First-principles data

* hexagonal BGaP₂ (space group P6̄m2): rVV10 average volume per atom 21 Å³/atom
* dhcp Al (space group P63/mmc), +3% biaxial strain in the (0001) plane, other dimensions held: revPBE (remark: without LO-TO splitting) highest phonon wavenumber at q = 0 (without LO–TO splitting) 299 cm-1
* monoclinic GeIrPtSi (space group P2₁/m), -3% [010] uniaxial strain: MACE-MPA-0 (machine-learned potential) energy relative to the unstrained structure 5.793 meV atom⁻¹, uniaxial stress (tension positive) -3.963 GPa
* trigonal AlIn₂P₃ (space group P3̄m1): PET-OMAD-S (machine-learned potential) (remark: without LO-TO splitting) highest phonon wavenumber at q = 0 (without LO–TO splitting) 256 cm-1
* monoclinic Cl₂N₂SiSr₂ (space group C2/m): rVV10 hole eff. mass (directional harmonic avg.) 1.971 m_0
* monoclinic LiNaNbO₆Ta (space group C2), biaxial ε∥ = +2%, (100) plane: GLLB-SC (remark: doubtful) hole eff. mass (directional harmonic avg.) 4.198 m_0
* trigonal Co₂Fe₃Ni (space group P3̄m1): EAM (force field) average volume per atom 11 Å³/atom
* Ca3Ru2S7 (space group C2/m), at 1 GPa: PBEsol average volume per atom 19 Å³/atom
* Bi₄SeTe₅, atomically thin sheet: PBE+D3(BJ) (remark: doubtful: the k-points may have missed a band edge, or a crossing of bands) VBM depth below vacuum 5.3 eV
* WMoS2Te2 (space group P-6m2), +1% uniaxial strain along [0001], other dimensions held: LDA energy relative to the unstrained structure 0.262 meV atom⁻¹, uniaxial stress (tension positive) 0.517 GPa
* trigonal GeSi (space group P3m1), 2 GPa: Tersoff (force field) (remark: without LO-TO splitting) highest phonon wavenumber at q = 0 (without LO–TO splitting) 523 cm-1 [expt.: Si0.5Ge0.5 (diamond-type random alloy, Fd-3m): highest zone-centre phonon = 490 cm⁻¹ (film, 300 K, Raman scattering)]
* CoFe (space group Cmmm), -1% uniaxial strain along [001]: PBEsol d_max from Fe to its first coordination shell 2.430 Å, mean ε_trans 0.338 %
* WReO6 (space group P4/mmm), at 12 GPa: PBEsol average volume per atom 13 Å³/atom
* trigonal Mg₃O₈Zn₅ (space group P3m1), P3m1 ordering, 25% unlike pairs: MACE-MPA-0+D3(BJ) (machine-learned potential) E_rel (reference: P3m1 ordering, 12% unlike pairs) -0.276 meV atom⁻¹
* InAl3O6 (space group Pm): SevenNet-l3i5 (machine-learned potential) formation energy -2.5 eV/atom
* monoclinic HfO₈Si₂Zr (space group P2): LDA computed energy gap 3.5 eV
* HfZr3O8 (space group I-42m), +1.5% biaxial strain in the (001) plane: PBE computed direct gap Eg,dir 4.007 eV
* trigonal AsIn₂P (space group P3m1): r²SCAN average volume per atom 27 Å³/atom
* monoclinic InN₂Y (space group C2/m), C2/m site ordering: PBEsol computed energy gap 0.6 eV
* cubic CdO₃Ta (space group Pm3̄m): PBE density of electronic states g(E) within roughly 0.2 eV on either side of the Fermi level 0.394 states/eV per atom, G_Hill 59.15 GPa, Young's modulus E in the Hill approximation 161.3 GPa, elastic constant C11 370.0 GPa, elastic constant C12 109.5 GPa, elastic constant C44 32.64 GPa
* TaWRu3Co3 (space group P4mm): PBEsol density of electronic states g(E) within roughly 0.2 eV on either side of the Fermi level 0.885 states/eV per atom
* cubic NPa (space group Fm3̄m): rev-vdW-DF2 formation energy -1.8 eV/atom
* anatase (O₂Ti), biaxial ε∥ = -3%, (100) plane: GFN1-xTB (tight binding) (remark: doubtful) electron effective mass m* 1.07 m_0 [expt.: unstrained O2Ti (anatase, I41/amd): electron mass = 1 m_e (smallest effective mass, slightly oxygen-deficient)]
* half-Heusler BiCoZr: PBEsol electron effective mass m* 1.62 m_0
* orthorhombic Ag₅Ir₅NaY (space group Cmm2): r2SCAN+SOC density of electronic states g(E) within roughly 0.4 eV on either side of the Fermi level 0.582 states/eV per atom
* WS2 (space group P63/mmc), -0.8% biaxial strain in the (0001) plane: GFN1-xTB (tight binding) average volume per atom 17 Å³/atom [expt.: unstrained WS2 (P63/mmc): volume = 17.68 Å³/atom (diffraction)]
* rhombohedral YZn (space group R3̄m): PBEsol compression modulus 54 GPa [expt.: YZn (Pm-3m): bulk modulus = 62 GPa]
* monoclinic AsLaS₃ (space group P2₁/m): AM05 electron effective mass m* 0.43 m_0
* tetragonal Eu₂Si₃Zn₅ (space group P4mm): PBE+U largest single-site spin moment (m_max) 6.720 μ_B
* hexagonal Fe₃Mn₃Sn₂ (space group P6̄m2): PBEsol total magnetic moment per atom 1.4 Bohr magnetons per atom
* hexagonal GaN (space group P6₃/mmc): GFN1-xTB (tight binding) G_Hill 37.45 GPa, Young's modulus E in the Hill approximation 98.64 GPa, energy relative to wurtzite 201.6 meV atom⁻¹, Voigt-Reuss-Hill Poisson ratio ν_VRH 0.317, polycrystalline P-wave velocity 5.068 km/s, transverse wave speed cT in a polycrystalline solid 2.624 km/s [expt.: GaN (P63mc): Poisson's ratio = 0.23 (biaxial strain, survey of literature data, x-ray lattice strain), longitudinal speed of sound = 7.799 km/s (single crystal, average of measured single-crystal elastic constants), transverse speed of sound = 4.444 km/s (single crystal, average of measured single-crystal elastic constants); GaN (hexagonal, P63mc): Young's modulus = 305 GPa (Voigt average of measured single-crystal stiffnesses); GaN (wurtzite, P63mc): shear modulus = 121 GPa (single crystal, indentation)]
* cubic O₃W (space group Pm3̄m): PBE transverse wave speed cT in a polycrystalline solid 4.293 km/s, θD from the mean sound velocity 588.9 K [expt.: O3W (phase not stated): Debye temperature = 380 K (1 to 55 K, calorimetric, heat capacity)]